Simulation summary

Formula & Space group & System & experimental value & Method & Remark & Result \\
\hline
Sn5Si3 & P-4m2, tetragonal & - & - & WC & - & average volume per atom 29.1 Å3/atom \\
RbOsF6 & R-3m, rhombohedral & - & - & r²SCAN & - & net magnetization 0.38 μB/atom \\
2H-MoTe2 & P63/mmc, hexagonal & - & - & PBEsol+DMFT & - & largest screened d-shell local moment in the paramagnetic phase 0.034 μ_B; instantaneous d-shell moment (maximum over sites) 1.784 μ_B \\
Mg5PdIn & P4/mmm & - & - & rSCAN & - & density of states N(E) averaged over approximately EF ± 0.2 eV 0.329 states/eV per atom \\
Sr2Cr2O5 & Pmmm & spins alternating (001) planes & - & PBEsol & - & E − E(FM start) -93.95 meV per Cr atom \\
Ti2FeIr & P4/mmm & - & - & PBEsol & - & density of states N(E) averaged over approximately EF ± 0.2 eV 0.728 states/eV per atom; avg. Fermi velocity vF 3.312 10⁵ m/s; spin polarization around the Fermi energy 39.98 %; polycrystalline shear modulus in the Voigt-Reuss-Hill approximation 85.26 GPa; Hill-averaged Young's modulus 226.3 GPa; second-order elastic constant C11 351.9 GPa \\
V2AlN & P63/mmc, hexagonal & lattice parameters set to Ti2AlN values & - & r²SCAN & - & mean nearest-neighbor separation 2.248 Å; ⟨dNN⟩ (V site, 3-fold coordination) 2.037 Å \\
MnAgF6 & R-3, rhombohedral & - & - & SevenNet-l3i5 (machine-learned potential) & - & softest optical mode frequency at q = 0 (negative if unstable) 79.97 cm-1 \\
Fe3AlInSi3 & P-1, triclinic & under biaxial strain of -1% in the (001) plane & - & GW (G0W0@HSE06) & doubtful & theoretical lowest direct bandgap 1.226 eV \\
Mo3Co4Ni5 & P4/mmm, tetragonal & ε_[110] = -2.25%, uniaxial & - & PBEsol & - & average volume per atom 11.2 Å3/atom \\
Fe2Pd3Pt2Ni & Amm2, orthorhombic & ε_[010] = -1.5%, uniaxial & - & MACE-MPA-0 (machine-learned potential) & - & average volume per atom 14.1 Å3/atom \\
Cr2MoVN4 & P3m1, trigonal & ordered, space group P3m1, 9% unlike pairs & - & RPA@r²SCAN & - & total energy with respect to the P-6m2 configuration with 18% unlike-atom pairs 33.15 meV atom⁻¹ \\
AgCrP2S6 & P2/c, monoclinic & - & - & r²SCAN+rVV10 & not the ground state & electron band mass 1.50 m_0 \\
In3AlAs2Sb2 & P-4m2, tetragonal & ε_[100] = +3.6%, uniaxial & - & B3PW91 & - & theoretical band gap Eg 0.59 eV \\
YH3 & Pmmn, orthorhombic & - & YH3 (P-3c1): band gap = 2.45 eV & DD-r²SCANH & - & theoretical band gap Eg 1.61 eV \\
ScAl3N4 & R3m, rhombohedral & under biaxial strain of -2.25% in the (11-20) plane & - & HSE06 & - & average volume per atom 11.0 Å3/atom \\
NbRu2Al3 & P4/mmm, tetragonal & +2.25% shear deformation between [001] and [100] & - & HSE06 & - & theoretical band gap Eg 0.00 eV \\
NbFe6Ge4Si2 & P6/mmm & - & - & LDA & - & net magnetization 0.00 μB/atom \\
Mg3ZnSTe3 & R3m, rhombohedral & - & - & r²SCAN & without LO-TO splitting & highest-frequency Γ mode without LO–TO splitting 299 cm-1 \\
CsRbK4Cl6 & C2/m & - & - & r²SCAN & - & electron band mass 0.45 m_0 \\
MoFe2Ge & Ama2, orthorhombic & - & - & r²SCAN & - & net magnetization 1.28 μB/atom \\
ZrNbMn2 & P4/mmm, tetragonal & - & - & MGGAC & - & density of states N(E) averaged over approximately EF ± 0.2 eV 0.645 states/eV per atom; spin polarization around the Fermi energy -47.40 %; maximum local spin moment 0.459 μ_B \\
Ge2H6O2Te & Cmcm, orthorhombic & - & - & PBEsol+D3(BJ) & - & theoretical lowest direct bandgap 2.327 eV \\
PtNi2CuTi4 & P4mm & - & - & MACE-MPA-0 (machine-learned potential) & - & second-order elastic constant C44 69.36 GPa; Hill-averaged Poisson ratio 0.377 \\
CeIrAl4Si2 & P4/mmm & - & ordered moment = 1.41 μB (tetragonal KCu4S3 type, for Ce, 3.2 K, neutron powder diffraction) & mBEEF & - & spin polarization around the Fermi energy 54.74 %; maximum local spin moment 0.934 μ_B \\
Mo7RhNi2 & P3m1, trigonal & - & - & HSE06 & - & theoretical band gap Eg 0.00 eV \\
Au8Ag3 & C2/m, monoclinic & under biaxial strain of +1.5% in the (001) plane & - & PBEsol & - & average volume per atom 17.0 Å3/atom \\
Hf2ZrSn2Se10 & P-3m1, trigonal & - & - & HSEsol & - & theoretical lowest direct bandgap 1.605 eV \\
InS & F-43m, cubic & under an applied pressure of 1.5 GPa & InS (β, orthorhombic, Pnnm) at ambient pressure: band gap = 2.07 eV (indirect) & HSE06 & - & theoretical band gap Eg 0.00 eV \\
TiOsFeAl & F-43m, cubic & - & - & WC & - & density of states N(E) averaged over approximately EF ± 0.2 eV 0.763 states/eV per atom; avg. Fermi velocity vF 2.731 10⁵ m/s; spin polarization around the Fermi energy -65.84 %; maximum local spin moment 0.965 μ_B \\
C6H4F4Br2N2 & P-1, triclinic & - & - & HSE06+D3 & doubtful & electron band mass 5.49 m_0 \\
Ag2VPO6 & C2/m & +2% biaxial strain in the (100) plane & - & GLLB-SC & - & electron band mass 4.85 m_0 \\